- orthorhombic C4NbZr3 [Cmmm, orthorhombic], substitutional B on the C site (next to 2 Nb and 4 Zr), 4.17% B doping: PBEsol density of states within about 0.4 eV of the Fermi level 0.234 states/eV per atom
- Fe8CoRhPt2 [C2/m]: LDA (remark: doubtful: it includes the strain energy of another functional's geometry) energy of mixing from Fe4RhPt and Fe4CoPt in the Cmmm structure -4.257 meV/atom
- monoclinic CsH3Li2O3 [P2_1/m, monoclinic], substitutional P on the O site (site 2 of 3), 8.33% P doping: evGW0@r²SCAN (remark: doubtful) theoretical widest gap near the Fermi level 3.623 eV
- orthorhombic NiPtSc2Zn4 [Amm2, orthorhombic]: r²SCAN+rVV10 density of states within about 0.4 eV of the Fermi level 0.499 states/eV per atom
- tetragonal Cd4HgTe5 [I-4m2, tetragonal], (100) surface plane, 6.9 Å slab: HSE06 theoretical smallest direct gap 1.953 eV; vs experiment: bulk Cd4HgTe5 (alloy, F-43m): band gap 1.05 eV (300 K, optical transmission)
- monoclinic C3Si4Sn3 [Cm, monoclinic]: PBEsol volume 16.3 Å³ per atom
- orthorhombic BrTeY [Pmmn, orthorhombic], substitutional La on the Y site, 1-in-8 replacement: r²SCAN+D3(BJ) lattice constant a 4.257 Å, lattice constant b 6.108 Å, lattice constant c 8.150 Å, mean distance from the doped site to its 6 nearest neighbours 3.112 Å, change in volume per atom 1.659 %
- rhombohedral MgCN2 (magnesium cyanamide) [R-3m, rhombohedral], (10-10) surface plane, 5.6 Å slab: LDA (remark: doubtful: the cells may differ in a second way, such as a distortion that only some of them made, so their differences needn't come from the stated change) ionization energy 5.54 eV
- rhombohedral Cl6Cu2Mo [R3, rhombohedral], two-dimensional crystal, 2 layers thick: r²SCAN+D3(BJ) magnetic moment 0.22 μB per atom
- tetragonal Mo2N3Ti2 [I4/mmm, tetragonal], (100) surface plane, 8.4 Å slab: HSE06 work function 3.22 eV
- LiNbO3-type zinc metatitanate, substitutional Ir on the Ti site, 1-in-8 replacement: r2SCAN net spin moment of the cell 1 μB
- trigonal AuCoCuSn3 [P-3m1, trigonal], (10-10) surface plane, 10.6 Å slab: OFR2 (remark: doubtful: it includes the strain energy of another functional's geometry) surface energy 1.02 J/m²
- V2Fe3Al [P4/mmm]: PBEsol elastic constant C13 152.7 GPa, elastic constant C33 377.6 GPa, elastic constant C44 112.0 GPa, largest spin moment on one atom 0.842 μB, Poisson's ratio (Hill average) 0.288, longitudinal speed of sound in a polycrystal 7.252 km/s
- orthorhombic HgMg2S3 [Fdd2, orthorhombic], (010) surface plane, 18.2 Å slab: r2SCAN theoretical band gap 2.37 eV
- monoclinic Mo7V5 [C2/m, monoclinic]: PBEsol lowest optical phonon at the zone centre (negative if imaginary) 113.1 cm⁻¹
- triclinic Ga3InPSb3 [P1, triclinic], (010) surface plane, 10.7 Å slab: r²SCAN+SOC ionization energy 4.78 eV
- cubic BaNiSb [P2_13, cubic], (001) surface plane, 13.6 Å slab: HISS (remark: doubtful: it includes the strain energy of another functional's geometry) surface energy 0.58 J/m²
- Cd2HgS2Te [I-4m2], (100) surface, 6.5 Å film: LDA electron affinity 4.65 eV
- tetragonal MgPPt5 [P4/mmm, tetragonal], substitutional Pb on the Mg site, 1-in-4 replacement: SOGGA density of states within about 0.4 eV of the Fermi level 0.321 states/eV per atom
- KCd2F5 [Immm], (100) surface, 3.5 Å film: HISS theoretical smallest direct gap 6.527 eV
- tetragonal IrW [P4/mmm, tetragonal], (110) surface plane, 5.8 Å slab: r2SCAN work function 4.80 eV
- tetragonal In3Ti2 [P4/m, tetragonal], substitutional Ta on the Ti site, 1-in-12 replacement: PBEsol substitution energy 0.92 eV
- Mn2Fe2Co [Fmmm], (010) surface, 7.9 Å film: SOGGA (remark: doubtful: it includes the strain energy of another functional's geometry) surface energy 3.03 J/m²
- CsAlTe2 [I4/mcm], (101) surface, 13.9 Å film: r2SCAN ionization energy 4.76 eV